DFT results

At the r2SCAN level, FeRhNi4 (Amm2, orthorhombic) ((001) in-plane biaxial strain of +2%) shows a net magnetization of 1.1 μ_B/atom.
At the SCAN level, Hf3VO8 (P-4m2) shows a net magnetization of 0.1 μ_B/atom.
At the r2SCAN level, ordered LiSn0.5Ge0.5S2 (Cm, monoclinic) ((100) in-plane biaxial strain of -1.5%) shows an E(ε) − E(0) of 2.971 meV atom⁻¹ and a mean in-plane stress (negative in compression) of -1.367 GPa.
At the r2SCAN+D3(BJ) level, C7H4NiO2S7 (C2/c, monoclinic) shows a cell volume per atom of 15 Å³ per atom. Measurements on C7H4NiO2S7 (C2/c) find a volume of 15.38 Å³/atom (diffraction).